Calculated properties

When Cd(IO3)2 in P21 is calculated with r²SCAN, the formation energy per atom is -0.58 eV per atom.

When cementite-type Pd3P is calculated with r²SCAN, the formation energy per atom is -0.51 eV per atom.

We ran r²SCAN on monoclinic Li3AlF6 in C2/m, #12 and found that its formation energy per atom is -3.43 eV per atom. In experiments on Li3AlF6 (rhomb), the formation enthalpy is -3376.5 kJ/mol (298 K).

When NaAg3O2 in Ibam is calculated with r²SCAN, the hole effective mass in the heaviest direction is 5.07 m_0 and the smallest vertical energy distance from the hole band to the next band near the VB edge is 0.07 eV.

We ran r²SCAN on monoclinic Li3Cu4CoO8 in C2/m, #12 and found that its highest magnetic moment on any atom is 0.66 μB, its magnetization is 0.13 T, its magnitude of the spin polarisation of the Fermi-level density of states is 64 % and its energy change from FM to the most stable non-FM ordering is 4 meV per magnetic atom.

We ran the Bethe-Salpeter equation (on r2SCAN's bands) on NH4NO3 in Cmm2 and found that its lowest singlet exciton binding energy from the Bethe–Salpeter equation is 4.182 eV, its first bright exciton energy above S_1 is 2795 meV, its energy difference ΔE between the first non-dark singlet state and the lowest singlet state is 2735 meV, its total oscillator strength of the lowest bright exciton is 3.92 per nm³, its polarization-maximized oscillator strength of the lowest bright excitonic transition is 11.8 per nm³ and its energy of the lowest singlet exciton relative to the lowest triplet is 427.7 meV.

When baddeleyite-type LuOF is calculated with r²SCAN (remark: without LO-TO splitting), the top zone-centre optical mode is 638 1/cm.

We ran HSE on Zn3B7O13Cl boracite and found that its calculated min. direct gap is 6.83 eV.

When defect chalcopyrite CdAl2Se4 in I-4 is calculated with r²SCAN, the density is 4.39 g/cc, the E_hull (compound itself excluded from the hull) is -24 meV/atom and the crystal binding energy relative to isolated atoms is 3.60 eV per atom. Experiment gives CdAl2Se4 (I-4) a density of 4.54 g/cm³ (defect chalcopyrite).

When tetragonal Ni5GaP in P4/mmm, #123 is calculated with r²SCAN, the volume is 11.2 Å³/atom.

When MgPd3PbSe2 in R-3m is calculated with r²SCAN, the formation energy per atom is -0.54 eV per atom.

We ran r²SCAN on zinc blende CuI and found that its volume is 27.3 Å³/atom. Measurements on it find a volume of 29.08 Å³/atom (diffraction).